Calculated properties

At the HSE level, zinc(II) sulfide (R3m) (+4.5% biaxial strain in the (0001) plane) shows a strain perpendicular to the (0001) plane of -2.571 %. At the PET-OMat-S (machine-learned potential) level, Pt2B (P63/mmc) (+2.25% shear strain between [0001] and [11-20]) shows an E_strain of 0.313 meV per atom and a shear stress σ_s of 0.330 GPa. At the r²SCAN level, Ti₂Nb₂N₃ (I4/mmm) shows a formation enthalpy of -1.5 eV atom⁻¹. At the PET-OMat-S (machine-learned potential) level, Ta2V (P4/nmm) shows a V/N of 17 A^3/atom. At the HSEsol+SOC level, IrPtCuGa (F-43m) shows a V/N of 13 A^3/atom. According to PET-OMat-S (machine-learned potential), Al₃P₂As (C222) (remark: without LO-TO splitting) has a highest phonon wavenumber at q = 0 (without LO–TO splitting) of 431 1/cm. At the MACE-MPA-0 (machine-learned potential) level, HfTa₂N (P4/nmm) shows a G_Hill of 76.44 GPa, a VRH-averaged elastic modulus E of 205.9 GPa, a C11 of 302.3 GPa, a C12 of 179.7 GPa, a C13 of 178.4 GPa and a C33 of 343.3 GPa. According to r²SCAN, manganese monosulfide (Cmc2₁) has a V/N of 21 A^3/atom. When MnS (F-43m) is measured, the volume is 21.95 Å³/atom (diffraction).